First-principles data

Cu$_{2}$GaAlO$_{4}$ (P$\bar{3}$m1, no. 164) by r²SCAN with HSE06 band edges -> p type limit above valence band -0.74 eV
α-quartz SiO$_{2}$, H$_{\mathrm{i}}$-Al$_{\mathrm{Si}}$ by HSE (remark: Al_Si–H_i(-2) is lower with its parts further apart) -> metastable transition level above valence band (-1/-2) 5.83 eV, metastable transition level below conduction band (-1/-2) 1.96 eV
beta-GeS$_{2}$ (P2$_{1}$/c, no. 14), Ge$_{\mathrm{S}}$, 4e (0.33, 0.03, 0.8) by r²SCAN+rVV10 with HSE06 band edges -> transition level above valence band (+2/0) 0.94 eV, transition level below conduction band (+2/0) 2.53 eV, transition level above valence band (-1/-2) 2.48 eV, transition level below conduction band (-1/-2) 0.99 eV
Sr$_{2}$GaNbO$_{6}$ (I4/m, no. 87), v$_{\mathrm{Ga}}$, growth conditions most conducive to defect formation by r²SCAN with HSE06 band edges -> formation energy with Fermi level at valence band top (charge +1) 3.82 eV, formation energy with Fermi level at valence band top (charge 0) 5.37 eV, formation energy with Fermi level at valence band top (charge -1) 7.17 eV, formation energy with Fermi level at valence band top (charge -3) 8.90 eV
Cu$_{2}$Al$_{2}$SeS$_{3}$ (C2, no. 5), H$_{\mathrm{i}}$ by r²SCAN with HSE06 band edges (remark: further charges may be stable) -> zero phonon line (electron capture at charge +1) 1.62 eV, relaxation energy (electron capture at charge +1) 1.78 eV
LiBeAs (P4/nmm, no. 129), (100) face, top layer a half-occupied layer of LiBeAs, then LiBeAs by r²SCAN -> outer atoms move out from slab middle (Li) -0.25 Å, outer atoms move out from slab middle (As) 0.03 Å, outer atoms move out from slab middle (Be) -0.28 Å
tetragonal Pt$_{2}$Si, isolated As solute atom by r²SCAN (remark: it replaces Si) -> heat of solution at saturation 0.95 eV, change of volume 4.8 Å³ per solute atom
KLaFe(CN)$_{6}$ (P$\bar{3}$1c, no. 163), (10$\bar{1}$0) face, top layer 2 N, then KLaN$_{2}$ by r²SCAN -> surface energy 0.51 J/m2
V$_{3}$Te (Pm$\bar{3}$n, no. 223), (100) face, top layer a half-occupied layer of V, then V$_{2}$Te by r²SCAN -> tensile surface stress averaged over directions 1.6 N/m
HfGeO$_{4}$ (I4$_{1}$/a, no. 88) by r²SCAN -> volume 10.3 Å³/atom; vs measured: volume = 10.34 Å³/atom (diffraction)
Aurivillius-phase Bi$_{2}$W$_{2}$O$_{9}$ (Pbcn, no. 60), O$_{\mathrm{i}}$ by HSE -> transition level above valence band (+1/0) 1.08 eV, transition level below conduction band (+1/0) 2.48 eV, transition level above valence band (0/-2) 2.18 eV, transition level below conduction band (0/-2) 1.39 eV
AgIn$_{2}$SbTe$_{2}$ (Cmc2$_{1}$, no. 36), Sn$_{\mathrm{In}}$ by r²SCAN+rVV10 with HSE06 band edges -> unpaired electrons (charge +1) 0.00, unpaired electrons (charge 0) 1, unpaired electrons (charge -1) 0.00
anatase TiO$_{2}$ (I4$_{1}$/amd, no. 141) by r²SCAN -> volume 11.4 Å³/atom; vs measured: volume = 12.01 Å³/atom (diffraction)
Zr$_{2}$Cr$_{3}$Mn (C2/m, no. 12), (20$\bar{1}$) face, top layer a half-occupied layer of Cr, then Zr by r²SCAN -> moment within spheres of topmost atoms (Cr) 3.46 μB, moment within spheres of topmost atoms (Mn) 3.31 μB
orthorhombic CaTiO$_{3}$ (Pnma, no. 62), (100) face, top layer 2 O, then Ca, from the bulk band edges by r²SCAN -> electron affinity 4.01 eV
Sr3CaHf4O12 (Pm), interstitial H, in the growth that favours it most by r²SCAN with HSE06 band edges -> formation energy with Fermi level at valence band top (charge +1) -1.80 eV, formation energy with Fermi level at valence band top (charge -1) 6.47 eV
MgZnSi$_{2}$As$_{4}$ (I$\bar{4}$, no. 82), v$_{\mathrm{Si}}^{0}$, 2b lattice site, (x, y, z) = (0, 0, 0.5), Si-rich chemical potential limit by r²SCAN (remark: ends as As on Si's site beside a vacancy of As) -> change of net moment 0.0 μB
antifluorite K2PtCl6 (Fm-3m), Cl vacancy by DD-RSH-CAM -> transition level above valence band (+1/0) 1.93 eV, transition level below conduction band (+1/0) 2.79 eV, transition level above valence band (0/-1) 3.93 eV, transition level below conduction band (0/-1) 0.79 eV
YIrSi$_{2}$ (Immm, no. 71), (001) face, top layer YSi$_{2}$, then 2 Ir by r²SCAN -> outer atoms move out from slab middle (Si) -0.28 Å, outer atoms move out from slab middle (Y) -0.05 Å
Cu$_{2}$U$_{3}$O$_{8}$(CO$_{3}$)$_{2}$(OH)$_{2}$·4H$_{2}$O (P$\bar{1}$, no. 2) by r²SCAN+rVV10 -> volume 11.1 Å³/atom; vs measured: volume = 11.38 Å³/atom (diffraction)
Ag2InAlSe4 (I-4), Se vacancy, in the growth that favours it most by r²SCAN+rVV10 with HSE06 band edges -> formation energy with Fermi level at valence band top (charge +2) 1.05 eV, formation energy with Fermi level at valence band top (charge 0) 1.85 eV, formation energy with Fermi level at valence band top (charge -1) 3.35 eV, formation energy with Fermi level at valence band top (charge -2) 5.24 eV
SrLaMgTaO$_{6}$ (Pc, no. 7), Ti$_{\mathrm{Ta}}$ by r²SCAN with HSE06 band edges -> transition level above valence band (0/-1) 1.20 eV, transition level below conduction band (0/-1) 4.60 eV, transition level above valence band (-1/-2) 5.17 eV, transition level below conduction band (-1/-2) 0.63 eV
CuAl0.625Ga0.375S2 (I-42d), random alloy by HSE -> calculated band gap with spin-orbit coupling 2.67 eV, calculated gap bowing 0.45 eV
Ni$_{3}$Ge$_{0.5}$Ga$_{0.5}$ (Pm$\bar{3}$m, no. 221), substitutionally disordered alloy by r²SCAN -> mixing energy -1.2 meV/atom, interaction parameter -0.019 eV per shared site, net spin moment 0.16 μB/atom, density 9.28 g/cm³, volume above Vegard's law 0.0 %
Mn2VGa (Fm-3m), (111) surface, ending in V over Mn and, on the other side, ending in Mn over Ga by r²SCAN -> mean surface energy 2.06 J/m², mean tensile surface stress averaged over directions 0.8 N/m
Co$_{2}$MnAl (Fm$\bar{3}$m, no. 225), v$_{\mathrm{Mn}}^{0}$, Mn-rich by r²SCAN (remark: ends as Co on Mn's site beside a vacancy of Co) -> formation energy 1.75 eV
BiNbO4 (Pnna), (010) surface, ending in half a plane of Bi over O, from the bulk band edges by r²SCAN -> electron affinity 1.87 eV
CuMg$_{2}$AlSe$_{4}$ (I$\bar{4}$2m, no. 121), v$_{\mathrm{Al}}$ by r²SCAN with HSE06 band edges -> unpaired electrons (charge +2) 1, unpaired electrons (charge +1) 0.00, unpaired electrons (charge 0) 3, unpaired electrons (charge -1) 2, unpaired electrons (charge -2) 1, unpaired electrons (charge -3) 0.00
BaMo$_{4}$O$_{8}$(PO$_{4}$)$_{2}$ (I$\bar{4}$2m, no. 121), O$_{\mathrm{i}}$ by r²SCAN with HSE06 band edges (remark: further charges may be stable) -> unpaired electrons (charge 0) 0.00, unpaired electrons (charge -1) 1, unpaired electrons (charge -2) 0.00
tetragonal YOF, v$_{\mathrm{Y}}$, growth conditions most conducive to defect formation by r²SCAN with HSE06 band edges -> formation energy with Fermi level at valence band top (charge +3) 1.61 eV, formation energy with Fermi level at valence band top (charge +2) 2.36 eV, formation energy with Fermi level at valence band top (charge 0) 5.23 eV, formation energy with Fermi level at valence band top (charge -2) 8.72 eV, formation energy with Fermi level at valence band top (charge -3) 11.02 eV
In$_{6}$TeO$_{12}$ (R$\bar{3}$, no. 148), O$_{\mathrm{i}}$ by r²SCAN with HSE06 band edges -> zero phonon line (electron capture at charge +1) 1.65 eV, relaxation energy (electron capture at charge +1) 1.10 eV, mean phonon energy (electron capture at charge +1) 71 meV, lower bound on the Huang Rhys factor (electron capture at charge +1) 15.6, classical barrier to nonradiative capture (electron capture at charge +1) 0.07 eV
Ba$_{3}$Pt (Cmcm, no. 63) by r²SCAN+rVV10 -> layer spacing in the crystal 7.39 Å, shortest contact between layers 4.61 Å